Simulation summary

With DFT (PBE), we obtain for La2Y2Lu2O9 in P3m1 a length of lattice vector a of 3.743 Å and a lattice parameter c of 17.88 Å.
In experiments on CrSiTe3 (R-3), the saturation moment per atom is 0.6 μB (layered van der Waals honeycomb, single crystal, 2 K, isothermal magnetization). With r2SCAN meta-GGA, we obtain for chromium silicon telluride in R-3 a magnetic moment of 0.60 Bohr magnetons per atom.
With PBE+D3(BJ), we obtain for Br substituting for Se in Pt2S2SeTe in Pm (1 in 4) a near-Fermi-level density of states (DOS, window half-width ≈ 0.4 eV) of 0.314 states/eV per atom.
Calculations on Na4TaSb3O12 in P-1 with DFT (PBE) yield a ρ of 5.804 g/cm^3, an average nearest-neighbour interatomic distance of 2.068 Å, a length of lattice vector a of 5.485 Å, a lattice parameter b of 5.548 Å, a lattice parameter c of 7.805 Å and an average nearest-neighbor distance around Ta (CN = 6) of 1.994 Å.
With DFT (PBE), we obtain for CaMn5S6 in C2/m (remark: not the ground state) a near-Fermi-level density of states (DOS, window half-width ≈ 0.4 eV) of 0.365 states/eV per atom, a spin polarization around the Fermi energy of 10.68 % and a maximum atom-resolved spin moment of 4.224 μB.
Calculations on an alpha-lithium gallium oxide(11-20) slab (5.8 Å thin film) with DFT (PBE) yield an ionisation energy of 6.01 eV.
With PET-MAD-S 1.6 (machine-learned potential), we obtain for CuAgZn4In2Se8 in Amm2 a Voigt–Reuss–Hill shear modulus of 22.20 GPa, a VRH Young's modulus of 58.91 GPa, an ω_max(Γ) of the simulation cell of 220.5 cm^-1, a CuZn2InSe4–AgZn2InSe4 mixing energy (I-42m endmembers as reference) of 3.725 meV per atom, a Poisson's ratio from the Hill-averaged bulk and shear moduli of 0.327 and an isotropic aggregate V_P of 3.962 km/s.
With DFT (PBE), we obtain for an ordered AlP0.5As0.5(010) slab in Cm (9.9 Å thin film) an average nearest-neighbour interatomic distance of 2.388 Å, a film thickness (nucleus to nucleus) of 8.501 Å and a minimum interatomic distance of 2.334 Å.
Calculations on a substitutional lanthanum atom (LaY) in hcp yttrium in P6_3/mmc (site fraction 1/36) with revTPSS yield a near-Fermi-level density of states (DOS, window half-width ≈ 0.4 eV) of 1.660 states/eV per atom.
With DFT (PBE), we obtain for Ba2OI2 in Ibam a volume of 37.8 Å³/atom.
Calculations on KPbP in Imma with DFT (PBE) yield a calculated energy band gap of 0.00 eV.
With DFT (PBEsol), we obtain for a (101)-oriented slab of copper(II) oxide (≈10 Å thick, O → Se substitution at the outermost O sites) a near-Fermi-level density of states (DOS, window half-width ≈ 0.2 eV) of 0.497 states/eV per atom.
With HSE06@PBE, we obtain for an ordered Ga0.5Al0.5N(010) slab in Cm (6.3 Å thin film) a calculated energy band gap of 3.45 eV.
Calculations on a WIrO4(010) slab in Cmmm (13.4 Å thin film) with r2SCAN meta-GGA (remark: doubtful: it includes the strain energy of another functional's geometry) yield a specific surface energy of 1.03 J/m2.
Experiment gives bulk CuI (sphalerite, F-43m) a band gap of 3.06 eV (298 K). Calculations on a two-dimensional crystal of cuprous iodide in P3m1 (number of layers: 3) with HSE06 hybrid DFT yield a calculated minimum direct band gap of 3.077 eV.
With SevenNet-l3i5 (machine-learned potential), we obtain for a neutral N vacancy in WC-type NbN in P-6m2 (36-atom cell, Nb-rich) an energy of formation of 1.27 eV.
Calculations on an ordered Mg0.5Zn0.5Te(11-20) slab in P3m1 (13.4 Å thin film) with DFT (PBEsol) (remark: doubtful: it includes the strain energy of another functional's geometry) yield a specific surface energy of 0.29 J/m2.
With r2SCAN+rVV10, we obtain for a two-dimensional crystal of AlGa2N3 in Fmm2 (number of layers: 3) an ionisation energy of 5.76 eV.
With SevenNet-l3i5 (machine-learned potential), we obtain for a neutral Cl interstitial in LaBi2O4Cl in P4/mmm (32-atom cell, from the pure elements) an energy of formation of 1.58 eV.
With PET-OMat-S (machine-learned potential), we obtain for K substituting for Rb in RbMo3Te3 in P63/m (1 in 4) a ΔE_sub of 0.07 eV.
Calculations on a (110)-oriented slab of CoFe (≈10 Å thick, Fe → Ti substitution at the outermost Fe sites) with DFT (PBEsol) yield a magnetic moment of 1.32 Bohr magnetons per atom.
With DFT (PBEsol), we obtain for a neutral sulfur vacancy (VS) (site 2 of 3) in Cd3ZnS3Se in P3m1 (relative to the pure elements, supercell of 32 atoms) an energy of formation of 2.77 eV.
With r2SCAN meta-GGA, we obtain for K2CdZnBi2 in P-6m2 a volume of 35.6 Å³/atom.
With r2SCAN+SOC, we obtain for the (111) surface of α′-Ag3In in Pm-3m (9.8 Å film) (remark: doubtful: it includes the strain energy of another functional's geometry) a specific surface energy of 0.75 J/m2.
With PET-MAD-S 1.6+D3(BJ) (machine-learned potential), we obtain for Ta substituting for W (next to 5 S and 1 Se) in W3S5Se in Cm (1 in 9) a ΔE_sub of -1.10 eV.
Calculations on oxygen substituting for carbon (OC) (next to 6 Zr) in Zr3TaAl2C2 in P3m1 (site fraction 1/8) with DFT (PBE) (remark: doubtful: it includes the strain energy of another functional's geometry) yield a ΔE_sub of -3.48 eV.
With MACE-MPA-0 (machine-learned potential), we obtain for Co5AgPd in P2_1/m a formation energy of 0.19 eV/atom.
With DFT (PBEsol), we obtain for gold substituting for cobalt (AuCo) in RuCo2AgAl4 in R-3m (site fraction 1/8) a length of lattice vector a of 4.194 Å, a lattice parameter c of 20.73 Å, a mean dopant-site bond length (CN = 14) of 2.802 Å and a lattice volume change on a per-atom basis of 2.047 %.
Calculations on the (010) surface of RhCo2 in Immm (9.0 Å film) with DFT-LDA yield a near-Fermi-level density of states (DOS, window half-width ≈ 0.2 eV) of 1.570 states/eV per atom, a spin polarization around the Fermi energy of -52.36 % and a maximum atom-resolved spin moment of 1.972 μB.
With DFT (PBEsol), we obtain for an iron monoboride(001) slab in Cmcm (8.9 Å thin film) a specific surface energy of 3.47 J/m2.
With r2SCAN+rVV10, we obtain for an oP10-iron tetraboride(010) slab (7.9 Å thin film) a magnetic moment of 0.12 Bohr magnetons per atom.
Experimentally, MgO (Fm-3m) has a mean surface energy of 1 J/m² (298 K). Calculations on the (11-20) surface of wurtzite MgO in P63mc (9.9 Å film) with rigid-ion Morse (force field) yield a specific surface energy of 1.28 J/m2.